Computed values

According to r2SCAN+rVV10, BiSc3Te2 [R-3m] has a theoretical band-gap energy of 0.00 eV. At the DD-RSH-CAM with spin-orbit coupling level, Ag2ZnSiTe4 [I-4] shows a theoretical band-gap energy of 1.59 eV. According to G0W0 with spin-orbit coupling, PbTiO4 [I4_1md] has a theoretical band-gap energy of 2.42 eV. According to HSE06 hybrid DFT, AgCuCdSiS4 [I-4] has a theoretical band-gap energy of 2.15 eV. According to HSE06 hybrid DFT, magnesium boron nitride [P4/mmm] has a theoretical band-gap energy of 1.26 eV. At the HSE06 hybrid DFT level, Rb3I2Br [Immm] shows a theoretical band-gap energy of 4.92 eV. At the HSE06 hybrid DFT level, AgGaTeSe [Cc] shows a theoretical band-gap energy of 1.30 eV. According to HSE06 hybrid DFT, ReP3 [Pnma] has a theoretical band-gap energy of 0.55 eV. At the GW (G0W0@r2SCAN) level, cubic zirconium oxysulfide (start: r²SCAN) shows a theoretical band-gap energy of 3.83 eV. At the HSE06 hybrid DFT level, PtSnSe [P2_13] shows a theoretical band-gap energy of 0.78 eV. At the r2SCAN meta-GGA level, Sc3Te2S [Immm] shows a theoretical band-gap energy of 0.00 eV. According to HSE06 hybrid DFT, strontium aluminate [Fd-3m] has a theoretical band-gap energy of 5.00 eV. In the lab, SrAl2O4 (P21) shows an optical gap of 6.5 eV (onset of fundamental absorption in VUV spectra). At the r2SCAN+rVV10 level, AgBi2Te4 [R-3m] shows a theoretical band-gap energy of 0.00 eV. At the HSE06 hybrid DFT level, Ac3Al5O12 [Ia-3d] shows a theoretical band-gap energy of 5.00 eV. At the HSE06 hybrid DFT level, KCuPdSe5 [P2_1/m] shows a theoretical band-gap energy of 1.80 eV. According to HSE06 hybrid DFT, CdZnSe2 [P-4m2] has a theoretical band-gap energy of 1.80 eV. Experimentally, CdZnSe2 (alloy, F-43m) has a band gap of 2.1 eV (experimental value quoted from Adachi's 2009 compilation). According to HSE06 hybrid DFT, BaTi5O11 [P21/c] has a theoretical band-gap energy of 4.27 eV. According to r2SCAN meta-GGA, HfFe [Pm-3m] has a theoretical band-gap energy of 0.00 eV. According to DD-RSH-CAM with spin-orbit coupling, Rb3TaO4 [I-42m] has a theoretical band-gap energy of 7.37 eV. At the G0W0 with spin-orbit coupling level, SrPbSiO4 [P212121] shows a theoretical band-gap energy of 5.44 eV. At the DD-RSH-CAM with spin-orbit coupling level, Cs2AgTaSe4 [Fddd] shows a theoretical band-gap energy of 4.00 eV. According to r2SCANh, Sr8Pt7GeTe8O48 [P312] has a theoretical band-gap energy of 3.81 eV. According to G0W0 with spin-orbit coupling, Ge4Se3S [Pmn2_1] has a theoretical band-gap energy of 1.00 eV. In experiments on GeS0.25Se0.75 (alloy, Pnma), the band gap is 1.27 eV (nanostructure, diffuse reflectance). At the HSE06 hybrid DFT level, CdCr2SeS3 [Imm2] shows a theoretical band-gap energy of 1.74 eV. According to HSE06 hybrid DFT, CdSb4Te7 [P-3m1] has a theoretical band-gap energy of 0.31 eV. At the HSE06 with spin-orbit coupling level, Bi3O2Se3 [I4/mmm] shows a theoretical band-gap energy of 0.38 eV. At the DD-r2SCANH with spin-orbit coupling level, Tl4Mo5O17 [P-1] shows a theoretical band-gap energy of 4.04 eV. According to HSE06 hybrid DFT, PdSi15B8P8 [C2] has a theoretical band-gap energy of 0.00 eV. At the HSE06 hybrid DFT level, Mg6Se5S [C2/m] shows a theoretical band-gap energy of 2.78 eV. At the HSE06 hybrid DFT level, LaPdSb2 [P4/nmm] shows a theoretical band-gap energy of 0.00 eV. According to r2SCAN meta-GGA, HfSe2S [P2_1/m] has a theoretical band-gap energy of 0.73 eV. At the HSE06 hybrid DFT level, Mg3SeS2 [P-3m1] shows a theoretical band-gap energy of 2.96 eV.